DFT results

trigonal HfZrTi4N6 in P3m1
functional: PET-OMat-S (machine-learned potential)
remark: without LO-TO splitting
maximum zone-center phonon frequency (no LO-TO splitting): 558 cm-1

NaCl-type indium monotelluride, -3% uniaxial strain along [001], other dimensions held
functional: PBE+D3(BJ)
remark: without LO-TO splitting
maximum zone-center phonon frequency (no LO-TO splitting): 123 cm-1

rhombohedral TaNbV3Mn in R3m
functional: MACE-MPA-0 (machine-learned potential)
remark: without LO-TO splitting
maximum zone-center phonon frequency (no LO-TO splitting): 246 cm-1

zinc-blende titanium carbide in F-43m
functional: LDA+SOC
remark: without LO-TO splitting
maximum zone-center phonon frequency (no LO-TO splitting): 577 cm-1

rock-salt PbTe in Fm-3m, +1.5% uniaxial strain along [001], other dimensions held
functional: PET-MAD-S 1.6 (machine-learned potential)
remark: without LO-TO splitting
maximum zone-center phonon frequency (no LO-TO splitting): 34 cm-1
measured: unstrained PbTe (Fm-3m): highest zone-centre phonon = 31.69 cm⁻¹ (300 K, zone-centre TO phonon)

Sb2SeTe2, sheet
functional: WC
remark: without LO-TO splitting
maximum zone-center phonon frequency (no LO-TO splitting): 188 cm-1

C (carbon), sheet, +2% uniaxial strain in its plane, at right angles to a shortest lattice vector
functional: LCBOP (force field)
remark: without LO-TO splitting
maximum zone-center phonon frequency (no LO-TO splitting): 1491 cm-1

orthorhombic TiSi (titanium monosilicide) in Cmmm, -0.8% uniaxial strain along [001]
functional: LDA
remark: without LO-TO splitting
maximum zone-center phonon frequency (no LO-TO splitting): 376 cm-1

HfAsI in P3m1, +2% biaxial strain in the (0001) plane
functional: PBE+D3(BJ)
remark: without LO-TO splitting
maximum zone-center phonon frequency (no LO-TO splitting): 205 cm-1

CaGeSn2O6 in P4/mmm
functional: MACE-MPA-0 (machine-learned potential)
remark: without LO-TO splitting
maximum zone-center phonon frequency (no LO-TO splitting): 798 cm-1

tetragonal WSO6 in P4/mmm
functional: PET-OMAD-S (machine-learned potential)
remark: without LO-TO splitting
maximum zone-center phonon frequency (no LO-TO splitting): 818 cm-1

2H-SiGe, -2.4% biaxial strain in the (0001) plane
functional: GFN1-xTB (tight binding)
remark: without LO-TO splitting
maximum zone-center phonon frequency (no LO-TO splitting): 359 cm-1
measured: Si0.5Ge0.5 (diamond-type random alloy, Fd-3m): highest zone-centre phonon = 490 cm⁻¹ (film, 300 K, Raman scattering)

tetragonal SnPbS2 in P4/mmm, +3% shear strain between [110] and [001]
functional: PBEsol
remark: without LO-TO splitting
maximum zone-center phonon frequency (no LO-TO splitting): 146 cm-1

orthorhombic Mg2Cd2S3Se in Cmmm, +2% biaxial strain in the (010) plane
functional: PBEsol+D3(BJ)
remark: without LO-TO splitting
maximum zone-center phonon frequency (no LO-TO splitting): 296 cm-1

orthorhombic CuSnO3 (copper stannate) in Pca2_1
functional: MACE-MPA-0 (machine-learned potential)
remark: without LO-TO splitting
maximum zone-center phonon frequency (no LO-TO splitting): 595 cm-1

GeSi2 in P-3m1, -2% biaxial strain in the (0001) plane
functional: PBEsol
remark: without LO-TO splitting
maximum zone-center phonon frequency (no LO-TO splitting): 502 cm-1

tetragonal Sr2ScNbO6 in P4/mmm
functional: PET-OMAD-S (machine-learned potential)
remark: without LO-TO splitting
maximum zone-center phonon frequency (no LO-TO splitting): 773 cm-1

rhombohedral H2SnMoO6 in R-3
functional: SevenNet-l3i5 (machine-learned potential)
remark: without LO-TO splitting
maximum zone-center phonon frequency (no LO-TO splitting): 1268 cm-1

Sr2Ta2O7 in Fd-3m
functional: PBE
remark: without LO-TO splitting
maximum zone-center phonon frequency (no LO-TO splitting): 831 cm-1

1T-HfSe2 in P-3m1
functional: optB88-vdW
remark: without LO-TO splitting
maximum zone-center phonon frequency (no LO-TO splitting): 212 cm-1

fluorite-type nickel disilicide
functional: LDA
remark: without LO-TO splitting
maximum zone-center phonon frequency (no LO-TO splitting): 343 cm-1

monoclinic TaSi4CGe4 in Cm
functional: PET-MAD-S 1.6 (machine-learned potential)
remark: without LO-TO splitting
maximum zone-center phonon frequency (no LO-TO splitting): 706 cm-1

cubic BiCl3 (bismuth chloride) in Pm-3m, -1% biaxial strain in the (001) plane
functional: PBEsol
remark: doubtful; without LO-TO splitting
maximum zone-center phonon frequency (no LO-TO splitting): 118 cm-1

trigonal In3GaSe4 in P3m1, +0.5% uniaxial strain along [0001]
functional: PET-OMAD-S+D3(BJ) (machine-learned potential)
remark: without LO-TO splitting
maximum zone-center phonon frequency (no LO-TO splitting): 261 cm-1

Zn2SSe, sheet
functional: PBEsol
remark: without LO-TO splitting
maximum zone-center phonon frequency (no LO-TO splitting): 275 cm-1

MgSnCSe in R3m
functional: LDA
remark: without LO-TO splitting
maximum zone-center phonon frequency (no LO-TO splitting): 649 cm-1

beta-tin nitride
functional: PET-OMAD-S (machine-learned potential)
remark: without LO-TO splitting
maximum zone-center phonon frequency (no LO-TO splitting): 755 cm-1

tetragonal Pb3ZrTi2O9 in P4mm
functional: PBE
remark: without LO-TO splitting
maximum zone-center phonon frequency (no LO-TO splitting): 857 cm-1

trigonal HfZrSiN3 in P3m1
functional: SevenNet-l3i5 (machine-learned potential)
remark: without LO-TO splitting
maximum zone-center phonon frequency (no LO-TO splitting): 724 cm-1

tetragonal PdCo2Si3 in P4mm
functional: SevenNet-l3i5 (machine-learned potential)
remark: doubtful: it relaxed to a cell whose proportions differ from the given one's by over 8%; without LO-TO splitting
maximum zone-center phonon frequency (no LO-TO splitting): 439 cm-1

Li2O in Pn-3m
functional: rigid-ion Morse (force field)
remark: without LO-TO splitting
maximum zone-center phonon frequency (no LO-TO splitting): 966 cm-1
measured: Li2O (antifluorite, Fm-3m): highest zone-centre phonon = 520 cm⁻¹ (powder, Raman spectroscopy)

rhombohedral Ga2Al3N5 in R3m
functional: SevenNet-l3i5 (machine-learned potential)
remark: without LO-TO splitting
maximum zone-center phonon frequency (no LO-TO splitting): 795 cm-1